HfTiV2Ge2 [I4mm], Nb substituting for Ti, 1 in 5 by HSE06 => mean density of states in a window of roughly ±0.4 eV centred on EF 0.375 states/eV per atom
Rb2MgFeH6 [P-3m1, trigonal] by LDA (remark: doubtful) => hole effective mass (harmonic mean over directions) 9.224 m_0
Sr2MnS2F2 [P-4m2] by optB88-vdW => largest single-site spin moment (m_max) 4.071 Bohr magnetons
BaPtZn [P63/mmc], (11-20) surface, 8.8 Å film by PET-OMat-S (machine-learned potential) => E_surf 0.56 J m⁻²
SrCaSi [F-43m], (110) surface, 10.4 Å film by GW (G₀W₀@r2SCAN) => calculated band gap 1.08 eV
ordered CdSe0.8Te0.2(100) surface [I-4, tetragonal], 14.6 Å film by HSE06 => calculated band gap 1.50 eV; vs experimental value: CdSe0.8Te0.2 (alloy, P63mc): band gap = 1.56 eV (film, optical absorption)
SrRh2B2(010) surface [Fddd, orthorhombic], 9.3 Å film by PBEsol => mean density of states in a window of roughly ±0.2 eV centred on EF 0.447 states/eV per atom
Co3NiSe2S6 [C2/m, monoclinic] by HSE06 => calculated band gap 0.00 eV
CaMg3O4 [Pmmm, orthorhombic], neutral oxygen vacancy (site 2 of 3), 32-atom cell, from the pure elements by LDA (remark: doubtful: it includes the strain energy of another functional's geometry) => formation energy 7.04 eV
ordered BeSi0.5Ge0.5P0.5Sb0.5As [P1, triclinic] by MACE-MPA-0 (machine-learned potential) => atomic volume 20.3 Å^3/atom
Fe3Co8Pd2 [C2/m] by SCAN+rVV10 => mean density of states in a window of roughly ±0.4 eV centred on EF 0.674 states/eV per atom, spin polarisation of the electronic states near the Fermi level -61.92 %, largest single-site spin moment (m_max) 3.044 Bohr magnetons
PdRhSe3(10-10) surface [R-3, rhombohedral], 3.7 Å film by optB88-vdW => ionization energy 5.15 eV